HSE gives scandium replacing tantalum in Ta2VRh (No. 131) (1 in 16) a density of states within about 0.4 eV of the Fermi level of 0.499 states/eV per atom.
HSE predicts that B19 TiAu martensite has a density of states within about 0.4 eV of the Fermi level of 0.529 states/eV per atom, a spin polarisation near the Fermi level of -4.85 % and a largest spin moment on one atom of 1.112 μB. Experimentally, it has an ordered moment of 0.15 μB (orthorhombic Pmma, for Ti, neutron diffraction).